First-principles data

At the LDA level, a neutral Irᵢ center in F₆IrNa₂ (space group No. 162) (supercell of 27 atoms) shows a theoretical maximum gap around the Fermi energy of 1.070 eV and a theoretical gap between the highest occupied and lowest unoccupied levels of 1.070 eV. At the PBEsol level, BK₂LiP₂ (space group No. 12) shows a polycrystalline transverse sound velocity of 2.566 km/s and a θD^el of 296.0 K. According to PBEsol, the MgScY₂ (110) surface (space group No. 99) (film 9.9 angstroms in thickness) has a surface energy per unit area of 1.1 J/m². At the PET-MAD-S 1.6 (machine-learned potential) level, MgPt₂SrZn (space group No. 119) shows an isotropic shear modulus μ (Hill approximation) of 30.67 GPa, a modulus of elasticity (Hill average) of 81.73 GPa, a C11 of 111.4 GPa, a C12 of 51.68 GPa, a C13 of 69.85 GPa and a C33 of 138.8 GPa. At the OFR2 level, the (001) surface of Hf3Zr2Ti2N7 (space group C2/m) (13.9 Å film) shows a density of states within about 0.2 eV of the Fermi energy of 0.431 states/eV per atom. At the PBEsol level, IrLa₃O₇ (space group No. 63) shows a density of states within about 0.4 eV of the Fermi energy of 0.404 states/eV per atom, an isotropic shear modulus μ (Hill approximation) of 59.56 GPa, a modulus of elasticity (Hill average) of 154.4 GPa, a largest single-site spin moment (m_max) of 0.838 μ_B, a Poisson's ratio (Voigt–Reuss–Hill average) of 0.296 and a polycrystalline longitudinal elastic wave velocity vl of 5.175 km/s. According to MACE-MPA-0+D3(BJ) (machine-learned potential), BaCu₂O₃Sr (space group No. 2) has an enthalpy of formation of -1.8 eV per atom. At the PBEsol level, a S(Se) center in Pt₂RbSe₃ (space group No. 166) (1 out of 12) shows a ΔE_sub of -0.2 eV. At the BEEF-vdW level, a Hg(Ga) center (site 1 of 2) in α′-Ga₂S₃ (space group No. 9) (1 out of 16) (remark: doubtful: it includes the strain energy of another functional's geometry) shows a ΔE_sub of 2.7 eV. According to r²SCAN+D4, the MgSSe₃Zn₃ (010) surface (space group No. 8) (film 4.0 angstroms in thickness) has an E_vac − E_VBM of 6.4 eV. At the PET-OMat-S (machine-learned potential) level, a W(Ge) center in Ge₃Hf₅ (space group No. 193) (1 out of 12) shows a ΔE_sub of 2.5 eV. At the DD-r²SCANH level, a Pb(Mo) center in wolframite-type MgMoO₄ (space group No. 13) (1 out of 4) (remark: doubtful) shows a theoretical maximum gap around the Fermi energy of 3.207 eV. When MgMoO4 (C2/m) is measured, the optical gap is 4.97 eV (the energy at which the edge's Urbach tails converge, from 100 to 500 K, by optical absorption, on a single crystal).